First-principles data

| Compound | Symmetry | Method | V/N [Å3/atom] | lab value |
|---|---|---|---|---|
| elpasolite Cs2NaHoCl6 | - | r2SCAN+rVV10 | 29.8 | - |
| K2NaAlO3 | Cmme | r²SCAN | 15.2 | - |
| ordered Mg0.5Zn0.5O | Pmmn | r²SCAN | 9.5 | - |
| K2H7F9 | P1 | r2SCAN+rVV10 | 12.9 | - |
| ScMg2 | P-3m1 | PBE | 23.8 | - |
| CrBrClF | P-1 | r2SCAN+rVV10 | 21.0 | - |
| SrThI6 | P-31c | r2SCAN+rVV10 | 47.0 | - |
| CsYNi4As4 | P4/mmm | r²SCAN | 19.4 | - |
| Zr3Ga2 | P4/mbm | r²SCAN | 20.0 | volume 19.94 Å³/atom (diffraction) |
| La3Pb | Pm-3m | PBE | 33.0 | - |
| ScHf10N12 | P-31m | r²SCAN | 12.0 | - |
| Heusler YCu2In | - | PBE | 18.4 | volume 17.98 Å³/atom (diffraction) |
| NbOI2 | C2 | HSE06+D3 | 25.7 | - |
| ThOsSi | P4/nmm | r²SCAN | 20.8 | - |
| Sr5La7Cu12O36 | C2 | r²SCAN | 11.3 | - |
| KZnAs | P4/nmm | r2SCAN+rVV10 | 23.6 | KZnAs (P63/mmc): volume 26.43 Å³/atom (diffraction) |